{"compound": "DyFe₅B₂", "space_group": "Immm", "method": "r²SCAN", "bulk modulus [GPa]": 171}
{"compound": "Sr₂PbO₄ (strontium orthoplumbate)", "space_group": "Pbam", "method": "G0W0 from r2SCAN", "calculated G0W0 band gap [eV]": 3.01, "expt.": "band gap 1.75 eV (orthorhombic Pbam, powder, 300 K, UV-Vis diffuse reflectance)"}
{"compound": "RaGe₇N₁₀(100)", "space_group": "Pc", "method": "r²SCAN", "remark": "may be polar", "E_surf [J/m^2]": 1.77}
{"compound": "Co5Ir3", "space_group": "C2/c", "system": "(110) surface", "method": "r²SCAN", "E_surf [J/m^2]": 2.57}
{"compound": "delafossite CuFeO2", "space_group": "R-3m", "method": "r2SCAN+U", "mean atomic volume [A^3/atom]": 11.4, "expt.": "volume 11.41 Å³/atom (diffraction)"}
{"compound": "AlTi₄N₃(101̄1)", "space_group": "P6₃/mmc", "method": "r²SCAN", "E_surf [J/m^2]": 2.15}
{"compound": "Ba2Au2In", "space_group": "C2/c", "system": "(100) surface", "method": "r²SCAN", "H adsorption energy (r2SCAN) [eV]": -0.15}
{"compound": "Sr₂BiO₄(101)", "space_group": "Pbam", "method": "r²SCAN", "E_surf [J/m^2]": 0.69}
{"compound": "KMgP(001)", "space_group": "P4/nmm", "method": "r²SCAN", "ionization energy [eV]": 2.00}
{"compound": "Cr₃GeN", "space_group": "P4̄2₁m", "method": "r²SCAN", "mean atomic volume [A^3/atom]": 12.6, "expt.": "volume 11.59 Å³/atom (diffraction)"}
{"compound": "cubic perovskite barium metastannate", "method": "r²SCAN", "modulus of rigidity (G) [GPa]": 103, "elastic modulus [GPa]": 253, "expt.": "shear modulus 99.9 GPa (cubic, ceramic), Young's modulus 244 GPa (powder, ultrasonic pulse-echo)"}
{"compound": "Ti2TaPt5", "space_group": "Ibam", "system": "(211) surface", "method": "r²SCAN", "electron work function [eV]": 4.59}
{"compound": "PbTi₂O₅", "space_group": "Pmmn", "method": "r2SCAN+rVV10", "formation enthalpy [eV atom⁻¹]": -2.85}
{"compound": "KAlTe₂", "space_group": "I4/mcm", "method": "r2SCAN+rVV10", "bulk modulus [GPa]": 24}
{"compound": "BiCu₁₆Ga₁₅Te₁₆S₁₆", "space_group": "P1", "method": "r2SCANh", "formation enthalpy [eV atom⁻¹]": -0.52}
{"compound": "CrIr₅", "space_group": "C2/m", "method": "r²SCAN", "maximum local moment m_max [μB]": 2.47, "saturation magnetization [T]": 0.00, "magnitude of the spin polarisation of the Fermi-level density of states [%]": 0.00, "energy advantage of parallel spin alignment over the best alternative arrangement [meV per magnetic atom]": -49}
{"compound": "SrMg3Ga", "space_group": "P21/m", "method": "r²SCAN", "mean atomic volume [A^3/atom]": 26.3}
{"compound": "Ba₃Ga₂N₄", "space_group": "Pnna", "method": "the study of doping limits (r2SCAN, against HSE06's band edges)", "EF − EV at the p-type doping limit [eV]": 0.97}
{"compound": "Rb₃GeSe₃", "space_group": "C2/c", "method": "r2SCAN+rVV10", "ρ [g/cm3]": 4.05, "signed distance to the hull of all other phases (positive above) [meV per atom]": -24, "atomisation energy per atom [eV atom⁻¹]": 3.27}
{"compound": "Rb2Pd(IO3)6", "space_group": "R-3", "method": "HSE06", "calculated minimum direct band gap [eV]": 3.25}
{"compound": "BiInO₄", "space_group": "P2₁/c", "method": "r²SCAN", "ρ [g/cm3]": 8.00, "atomisation energy per atom [eV atom⁻¹]": 3.98}
{"compound": "Al₂Se₂S", "space_group": "Imm2", "method": "HSE06", "calculated minimum direct band gap [eV]": 3.17, "calculated Eg (with SOC) [eV]": 3.17}
{"compound": "Cu10Sb3", "space_group": "P63/m", "method": "r²SCAN", "mean atomic volume [A^3/atom]": 14.2}
{"compound": "ScNbNi2Sn2", "space_group": "I-42d", "system": "(213) surface, no spin", "method": "r²SCAN", "remark": "may be polar", "E_surf [J/m^2]": 2.05}